Calculated properties

- RbAgO [I4/mmm], -1% biaxial strain in the (100) plane: DFT-PBEsol mean atomic volume 23.6 Å³ per atom [experiment: unstrained RbAgO (I4/mmm): volume 23.74 Å³/atom (diffraction)]
- Cs2AlGaS4 [C2]: DFT-r2SCAN calculated VBM–CBM gap 3.80 eV
- KBiHf2O6 [P4/mmm]: PBE+rVV10L mean atomic volume 13.9 Å³ per atom
- Nb3TaO8 [C222], -1% biaxial strain in the (100) plane: PET-OMat-S (machine-learned potential) mean atomic volume 12.3 Å³ per atom
- NbAl [P-6m2]: AM05 mean atomic volume 16.8 Å³ per atom
- BaPtSi3 [I4mm], -1% uniaxial strain along [001]: DFT-PBEsol lattice parameter a 4.396 angstrom, c-axis lattice parameter 9.877 angstrom, density ρ 7.248 g/cm³, nearest-neighbor distance averaged over all atoms 2.618 angstrom, minimum first-shell distance around Si 2.445 angstrom, longest Si bond length in the first coordination shell 2.592 angstrom [experiment: unstrained BaPtSi3 (I4mm): a = 4.409 Å (X-ray powder diffraction)]
- rutile titanium dioxide [P42/mnm], -3% biaxial strain in the (100) plane: DFT (LDA) frequency of the lowest Γ-point optical mode (negative values denote imaginary frequencies) 134.4 cm⁻¹
- ScLuO3 [R-3c]: MACE-MPA-0 (machine-learned potential) mean atomic volume 13.5 Å³ per atom
- Rb2CrGe3O9 [R3]: PBE+U net magnetization 0.13 μB per atom
- Ga2Al3NP4 [Cm], -1% biaxial strain in the (100) plane: GFN1-xTB (tight binding) mean atomic volume 19.5 Å³ per atom
- HfSi3C4 [P3m1], at 5 GPa: LAK m_h* (harmonic average over directions) 2.414 m_e
- Sn4GeSi3 [Pm]: DFT-PBE mean atomic volume 28.4 Å³ per atom
- CrMoN2 [Cc]: DFT-PBE (remark: doubtful) formation energy per atom -0.44 eV/atom
- In2GaAs3 [P3m1]: DFT-HSE06 calculated minimum direct band gap 0.429 eV
- Zr2TaCo3 [Cm]: EAM (force field) (remark: doubtful: it relaxed to a cell whose proportions differ from the given one's by over 8%) compression modulus 136 GPa
- WReS2Te2 [Pm]: DFT (LDA) density of states N(E) averaged over approximately E_F ± 0.4 eV 0.373 states/eV per atom